1. HfGeSe4 in I41/a, tetragonal: r2SCAN meta-GGA electronic density of states near the Fermi level (within about 0.4 eV) 0.230 states/eV per atom
2. Ni5Cu7 in P3m1, +2.4% biaxial strain in the (0001) plane, other dimensions held: vdW-DF2 electronic density of states near the Fermi level (within about 0.4 eV) 0.970 states/eV per atom, spin polarization near the Fermi level -30.53 %, maximum site-projected spin moment 0.424 μ_B
3. Cd4Sn3Se2Te5 in R3m, rhombohedral, keeping the Pb4Sn3Se2Te5 lattice: r2SCAN meta-GGA electronic density of states near the Fermi level (within about 0.4 eV) 0.186 states/eV per atom
4. CaAuIn in Pnma, orthorhombic, at 1 GPa: DFT (PBEsol) electronic density of states near the Fermi level (within about 0.4 eV) 0.446 states/eV per atom
5. Co5NiTe8 in F-43m, cubic: MS0 electronic density of states near the Fermi level (within about 0.4 eV) 0.584 states/eV per atom
6. Mo4MnGaSe8 in F-43m, cubic, under biaxial strain of -3% in the (111) plane, other dimensions fixed: r2SCAN meta-GGA electronic density of states near the Fermi level (within about 0.4 eV) 0.352 states/eV per atom, spin polarization near the Fermi level -93.21 %, maximum site-projected spin moment 2.774 μ_B
7. Pt5Cu7 in Cm, monoclinic, under biaxial strain of +3% in the (001) plane, other dimensions fixed: DFT (PBEsol) electronic density of states near the Fermi level (within about 0.4 eV) 0.694 states/eV per atom, strain-induced change in total energy 28.83 meV/atom, average in-plane normal stress (+ tensile, − compressive) 11.25 GPa
8. IrRh3Al12 in Imm2, orthorhombic: SCAN electronic density of states near the Fermi level (within about 0.4 eV) 0.217 states/eV per atom
9. Ba3Bi2O7 in I4/mmm, +3% biaxial strain in the (001) plane: r2SCAN meta-GGA electronic density of states near the Fermi level (within about 0.4 eV) 0.145 states/eV per atom, strain-induced change in total energy 17.56 meV/atom, average in-plane normal stress (+ tensile, − compressive) 5.122 GPa
10. Zr2MnRh in Immm, orthorhombic: r2SCAN-L electronic density of states near the Fermi level (within about 0.4 eV) 0.577 states/eV per atom
11. AlSe2 in Pa-3, cubic: rev-vdW-DF2 electronic density of states near the Fermi level (within about 0.4 eV) 0.632 states/eV per atom, energy relative to the P1 phase 92.75 meV/atom
12. Ga6SeTe8 in P3m1, trigonal, keeping the Sb6SeTe8 lattice: DFT-LDA electronic density of states near the Fermi level (within about 0.4 eV) 0.480 states/eV per atom
13. Au3AgIn3Sn2 in C2221, orthorhombic: DFT (PBEsol) electronic density of states near the Fermi level (within about 0.4 eV) 0.362 states/eV per atom
14. Ti2Pt3S3Se7 in P3m1, at 2 GPa: OFR2 electronic density of states near the Fermi level (within about 0.4 eV) 0.278 states/eV per atom
15. NbPdSi in Pnma: MS-B86bl electronic density of states near the Fermi level (within about 0.4 eV) 0.545 states/eV per atom
16. Nb10Mo in C2/m, monoclinic: vdW-DF3-opt2 electronic density of states near the Fermi level (within about 0.4 eV) 1.306 states/eV per atom
17. Nb2RuIrO8 in Imm2, orthorhombic, biaxial ε_∥ = +1.5%, (001) plane: DFT (PBEsol) electronic density of states near the Fermi level (within about 0.4 eV) 0.308 states/eV per atom, spin polarization near the Fermi level -20.79 %, maximum site-projected spin moment 0.545 μ_B, strain-induced change in total energy 5.934 meV/atom, average in-plane normal stress (+ tensile, − compressive) 6.020 GPa
18. Ta2NbGe3C6 in P3m1, trigonal: DFT-LDA electronic density of states near the Fermi level (within about 0.4 eV) 0.357 states/eV per atom
19. Sc2CrPt9 in P4/mmm, tetragonal: vdW-DF2 electronic density of states near the Fermi level (within about 0.4 eV) 0.835 states/eV per atom, spin polarization near the Fermi level 30.33 %, maximum site-projected spin moment 2.658 μ_B
20. D019 Fe3Ge in P63/mmc, hexagonal, parallel spin alignment: DFT-LDA electronic density of states near the Fermi level (within about 0.4 eV) 0.961 states/eV per atom, spin polarization near the Fermi level -27.29 %, maximum site-projected spin moment 2.021 μ_B; vs lab value: Fe3Ge (hexagonal kagome, Mn3Sn type, P63/mmc): ordered moment 2 μB (for Fe)
21. CoNi2Al8 in P-1, triclinic, keeping the CoNi2Sn8 lattice: DFT (PBEsol) electronic density of states near the Fermi level (within about 0.4 eV) 0.596 states/eV per atom, polycrystalline shear modulus in the Voigt-Reuss-Hill approximation 13.24 GPa, Young's modulus (Voigt–Reuss–Hill average) 31.70 GPa, Poisson's ratio from the Hill-averaged bulk and shear moduli 0.197, speed of sound (longitudinal, polycrystalline) 3.555 km s⁻¹, shear sound speed (polycrystalline) 2.184 km s⁻¹
22. ScAgZn6 in Cmmm, P4/mmm order: r2SCAN meta-GGA electronic density of states near the Fermi level (within about 0.4 eV) 0.291 states/eV per atom
23. ZrV2WN2 in P21/m, monoclinic: HSE12s electronic density of states near the Fermi level (within about 0.4 eV) 0.354 states/eV per atom
24. TaMnIr2 in Pmmm, orthorhombic, at 4 GPa: r2SCAN meta-GGA (remark: not the ground state) electronic density of states near the Fermi level (within about 0.4 eV) 0.587 states/eV per atom, spin polarization near the Fermi level -3.25 %, maximum site-projected spin moment 3.075 μ_B